Computed values

We ran PBE on Ruddlesden–Popper Ta2SrLi2O7 (I4/mmm, no. 139) and found that its atomic volume is 12.1 Å^3/atom. When it is measured, the volume is 11.83 Å³/atom (diffraction). We ran PBEsol on Pt3Ta (Pm-3m, no. 221) (remark: without LO-TO splitting) and found that its ω_max(Γ) is 162 cm^-1.